| Compound | Symmetry | System | Theory | Remark | Calculated band gap E_g [eV] | experimental value |
|---|---|---|---|---|---|---|
| Xe (xenon) | P63/mmc, No. 194 | at a pressure of 8 GPa | rVV10 | - | 5.99 | Xe (solid) at ambient pressure: band gap 9.3 eV (direct) |
| Cs4Au2PBi | Amm2, No. 38 | in the unit cell of Cs4Ag2PBi | DD-RSH-CAM | - | 1.70 | - |
| K2CaMn2Te4 | Cm, No. 8 | - | HSE06 | - | 2.71 | - |
| C10H10Br2N2Pd | C2/m, No. 12 | -3% (100) biaxial strain | PBEsol+DMFT | - | 2.30 | - |
| Ga5As2Sb3 | I-4m2, No. 119 | [110] axis strained uniaxially by +1.6% | evGW0@r2SCAN | - | 0.87 | - |
| MgMn2SSe2 | Imm2, No. 44 | - | HSE06 | not the ground state | 2.18 | - |
| Au3AgSn3 | Cm | on the lattice of Ni3AgSn3 | GGA-PBEsol | - | 0.00 | - |
| CaCuAs | P-62m | - | SCAN | - | 0.00 | - |
| Ce3Co2Zn2 | C2/m, No. 12 | - | MVS | - | 0.00 | - |
| Cr2MoSe4Te2 | P3m1 | at 4.5 GPa | HSE06 | not the ground state; doubtful | 0.00 | - |
| Ba2MgMoO6 | Fm-3m, No. 225 | - | sX-LDA | - | 3.33 | band gap 2.7 eV (powder, diffuse reflectance) |
| N | P63/mmc | -1% biaxial strain in the (0001) plane | DD-r2SCANH | - | 14.43 | N2 (Pa-3): optical gap 8.5 eV (film, 6 K, VUV absorption) |
| Cd2Hg2STe3 | P3m1, No. 156 | -0.5% (0001) biaxial strain | PBE0-1/3+SOC | - | 1.03 | - |
| Y2Ni3ZnGe4 | P-4m2, No. 115 | at a pressure of 12 GPa | HSE06 | - | 0.00 | - |
| AgAuS2 | C2/m, No. 12 | +2.25% (010) biaxial strain | HSE06+D3(BJ) | doubtful | 0.52 | - |
| Co3IrN | Pm-3m, No. 221 | - | r²SCAN | - | 0.00 | - |